When La<sub>4</sub>Pt<sub>2</sub>Cu<sub>5</sub>Ag (space group Fmm2) is calculated with WC (remark: doubtful: it includes the strain energy of another functional's geometry), the formation energy is -0.40 eV/atom.

We ran PET-MAD-S 1.6 (machine-learned potential) on ordered PbSi<sub>0.5</sub>Ge<sub>1.5</sub> (space group Cm) (remark: without LO-TO splitting) and found that its highest zone-center phonon frequency is 365 cm-1.

We ran HISS on T′-lanthanum copper oxide (space group I4/mmm) (+1% biaxial strain in the (110) plane) and found that its density of states within about 0.2 eV of the Fermi level is 0.082 states/eV per atom, its energy relative to the unstrained cell is 2.727 meV/atom and its mean in-plane stress, positive in tension is 3.030 GPa.

We ran SevenNet-l3i5 (machine-learned potential) on Hf<sub>2</sub>Ni<sub>2</sub>GaSb (space group I-42d) and found that its volume is 18.3 Å³/atom.

When Al<sub>3</sub>AsSb<sub>2</sub> (space group Imm2) is calculated with PET-OMat-S (machine-learned potential), the shear modulus (Hill average) is 31.27 GPa, the Young's modulus (Hill average) is 78.53 GPa, the Poisson's ratio (Hill average) is 0.256, the Vickers hardness (empirical estimate) is 4.722 GPa, the longitudinal speed of sound in a polycrystal is 4.897 km/s and the transverse speed of sound in a polycrystal is 2.806 km/s.

We ran MACE-MPA-0 (machine-learned potential) on Au<sub>2</sub>ZnGa<sub>2</sub> (space group P-3m1) and found that its bulk modulus is 68 GPa.

When ordered In<sub>0.6</sub>Al<sub>0.4</sub>P<sub>0.8</sub>Sb<sub>0.2</sub> (space group R3m) is calculated with r²SCAN+rVV10, the volume is 25.1 Å³/atom.

We ran DFT (LDA) on Nb<sub>2</sub>Pd<sub>2</sub>LiAg (space group Amm2) (on the lattice of Zr2Pd2LiAg) and found that its density of states within about 0.2 eV of the Fermi level is 0.796 states/eV per atom.

We ran PET-OMAD-S (machine-learned potential) on C15 TaV<sub>2</sub> and found that its formation energy is -0.09 eV/atom.

We ran DFT (r2SCAN) on InAlS3 (space group R3c) and found that its calculated smallest direct gap is 2.336 eV.

We ran HISS on In<sub>5</sub>Al<sub>2</sub>P<sub>4</sub>As<sub>3</sub> (space group R3m) (+2.4% biaxial strain in the (0001) plane) and found that its lowest optical phonon at the zone centre (negative if imaginary) is 33.53 cm⁻¹.

We ran PET-OMat-S (machine-learned potential) on GaAl<sub>2</sub>P<sub>2</sub>Sb (space group I-4m2) and found that its lowest optical phonon at the zone centre (negative if imaginary) is 73.93 cm⁻¹, its mean lattice thermal conductivity at 300 K is 22.50 W/(m K), its lattice thermal conductivity across the c axis at 300 K is 26.59 W/(m K) and its mean lattice thermal conductivity at 300 K with a single isotope of each element is 23.06 W/(m K).

We ran LAK on TiNb<sub>2</sub>B<sub>4</sub> (space group Immm) and found that its density of states within about 0.2 eV of the Fermi level is 0.184 states/eV per atom.

When MgB2GeN4 (space group I-42m) is calculated with DFT (PBEsol), the static dielectric constant is 11.2.

When YScGa<sub>2</sub> (space group Amm2) is calculated with DFT (LDA), the density of states within about 0.2 eV of the Fermi level is 0.851 states/eV per atom and the mean Fermi velocity is 2.748 10⁵ m/s.

We ran hybrid DFT (HSE06) on Rb<sub>2</sub>H<sub>2</sub>Te (space group C2/c) (+0.8% biaxial strain in the (100) plane) and found that its calculated band gap is 3.85 eV.

We ran hybrid DFT (HSE06) on ordered Ba<sub>0.5</sub>Ca<sub>0.5</sub>SnO<sub>3</sub> (space group Imm2) and found that its calculated band gap is 3.31 eV.

We ran r²SCAN+D3(BJ) on hexagonal germanium(IV) oxide (remark: without LO-TO splitting) and found that its highest zone-center phonon frequency is 943 cm-1. As measured, it has a highest zone-centre phonon of 960 cm⁻¹ (Raman).

When Al2AsSb (space group Pmn21) (at 1.5 GPa) is calculated with DSH, the calculated smallest direct gap is 1.410 eV.

When Pd<sub>2</sub>CuAl (space group Cmmm) is calculated with r²SCAN-L, the density of states within about 0.2 eV of the Fermi level is 0.288 states/eV per atom and the mean Fermi velocity is 7.557 10⁵ m/s.

We ran DFT (PBEsol) on Cs<sub>2</sub>HfI<sub>6</sub> (cesium hexaiodohafnate) (space group Fm-3m) and found that its calculated smallest direct gap is 2.047 eV.

When TaGeP (space group P4/nmm) is calculated with HSE03, the lowest optical phonon at the zone centre (negative if imaginary) is 88.82 cm⁻¹.

When In<sub>7</sub>PAs<sub>6</sub> (space group R3m) (at 8 GPa) is calculated with HISS+SOC, the calculated band gap is 1.40 eV.

We ran DFT (PBEsol) on ordered AuIn<sub>0.5</sub>Al<sub>1.5</sub> (space group P-4m2) and found that its volume is 19.3 Å³/atom.